Calculated properties

| crystal | symmetry | case | experiment | method | remark | result |
|---|---|---|---|---|---|---|
| SrLuAgSe3 | #12 | - | - | PET-MAD-S 1.6 (machine-learned potential) | - | volume 26 Å³ per atom |
| AlN | #216 | +0.75% uniaxial strain along [111] | unstrained AlN (P63mc): refractive index = 2.1 | G0W0+BSE | - | refractive index at 589 nm with excitons 2.201 |
| SrZrP2O8 | C2/m | - | - | MACE-MPA-0 (machine-learned potential) | - | volume 15 Å³ per atom |
| TiSi2-type TiGe2 | - | -1.5% uniaxial strain along [001] | - | DFT-HSE06 | - | lowest optical phonon at the zone centre (negative if imaginary) 94.66 cm⁻¹ |
| NaCa2InCl6 | #146 | - | - | DFT-r2SCAN | - | volume 28 Å³ per atom |
| WPt5 | #189 | +2% uniaxial strain along [1-100] | - | DFT-r2SCAN | - | lattice constant a 4.878 Å; lattice constant c 4.532 Å; density 20.90 g/cm³; mean distance to the nearest neighbour 2.747 Å; shortest distance from W to its first shell of neighbours 2.764 Å; longest distance from W to its first shell of neighbours 2.842 Å |
| Co2ZrGe2 | #139 | - | - | DFT-PBEsol | - | density of states within about 0.2 eV of the Fermi level 0.621 states/eV per atom; shear modulus (Hill average) 87.76 GPa; Young's modulus (Hill average) 226.3 GPa; elastic constant C11 270.2 GPa; elastic constant C12 127.5 GPa; elastic constant C13 130.1 GPa |
| TiPtGe | P63mc | - | - | r²SCAN+rVV10 | - | energy of formation -0.8 eV per atom |
| NbPd2 | #71 | -1% biaxial strain in the (100) plane | - | DFT-PBEsol | without LO-TO splitting | top optical phonon 209 cm⁻¹ |
| Mo5WH6 | #189 | - | - | DFT-HSE06 | - | calculated band gap 0.0 eV |
| ordered K1.5Rb0.5Se0.5Te0.5 | #160 | - | - | DFT-HSE06 | - | calculated band gap 2.8 eV |
| Sc3As2S | #164 | - | - | DFT-r2SCAN | - | lattice constant a 3.815 Å; lattice constant c 9.331 Å; density 4.473 g/cm³; mean distance to the nearest neighbour 2.689 Å; shortest distance from S to its first shell of neighbours 2.689 Å; longest distance from S to its first shell of neighbours 2.689 Å |
| MgCd2S2Te | #44 | - | - | DFT-HSE06 | - | calculated band gap 2.0 eV |
| BaHOCl | #186 | - | - | DFT-PBEsol | - | calculated band gap 4.6 eV |
| CuAl2-type Ta2Ni | I4/mcm | -2% biaxial strain in the (100) plane | - | EAM (force field) | - | energy relative to the unstrained cell 5.596 meV/atom; mean in-plane stress, positive in tension -2.932 GPa |
| ZrPtSi | #62 | - | - | LAK | doubtful: it includes the strain energy of another functional's geometry | energy of formation -1.2 eV per atom |
| TaAg2In | #216 | - | - | PET-OMAD-S (machine-learned potential) | - | volume 18 Å³ per atom |
| Ag3PS4 | #31 | +1% biaxial strain in the (100) plane, other dimensions held | unstrained Ag3PS4 (Pmn21): band gap = 2.43 eV (powder, diffuse reflectance) | SCAN+rVV10 | - | calculated band gap 1.3 eV |
| SrGaAlS4 | #125 | - | - | PET-MAD-S 1.6 (machine-learned potential) | - | volume 24 Å³ per atom |
| Au2ZnSnS3Se | #1 | - | - | DFT-r2SCAN | - | energy of formation -0.4 eV per atom |
| RbTaF6 | Fm-3m | - | - | DFT-r2SCAN | without LO-TO splitting | top optical phonon 693 cm⁻¹ |
| ScYN2 | P-3m1 | - | - | DFT-r2SCAN | - | hole mass (harmonic mean over directions) 0.409 m_e; shear modulus (Hill average) 139.8 GPa; Young's modulus (Hill average) 335.8 GPa; elastic constant C11 371.6 GPa; elastic constant C12 98.29 GPa |
| Li2HfWO6 | #148 | - | - | DFT-r2SCAN | - | volume 11 Å³ per atom |
| ordered Cd0.25Hg0.75Te | #160 | - | - | optB86b-vdW | - | calculated band gap 0.0 eV |
| Cs2BaMnBr6 | #164 | - | - | DFT-PBEsol | - | energy of formation -1.7 eV per atom |
| Ga2Al2N3P | #156 | at 5 GPa | - | MS2 | - | calculated band gap 0.0 eV |
| Y4Ga2Al | #166 | - | - | DFT-r2SCAN | doubtful | resistivity at 300 K 218 μΩ cm |
| Cu2ZnCl4 | I-42m | - | - | GFN1-xTB (tight binding) | - | lowest optical phonon at the zone centre (negative if imaginary) 69.17 cm⁻¹ |
| SrTiP2O8 | #147 | - | - | HISS+SOC | - | lowest optical phonon at the zone centre (negative if imaginary) 45.61 cm⁻¹ |
| Ti3Pt4 | #139 | on the lattice of Ti3Cu4 | - | r²SCAN+rVV10 | - | density of states within about 0.2 eV of the Fermi level 0.709 states/eV per atom |
| β-PtO2 | #58 | -1.5% uniaxial strain along [001] | PtO2 (P-3m1): band gap = 1.8 eV (nanostructure, quoted from Jin et al.) | GLLB-SC | - | calculated band gap 1.2 eV |
| α-cristobalite SiO2 | P41212 | +2% uniaxial strain along [001] | - | DFT-PBEsol | - | lowest optical phonon at the zone centre (negative if imaginary) 18.71 cm⁻¹ |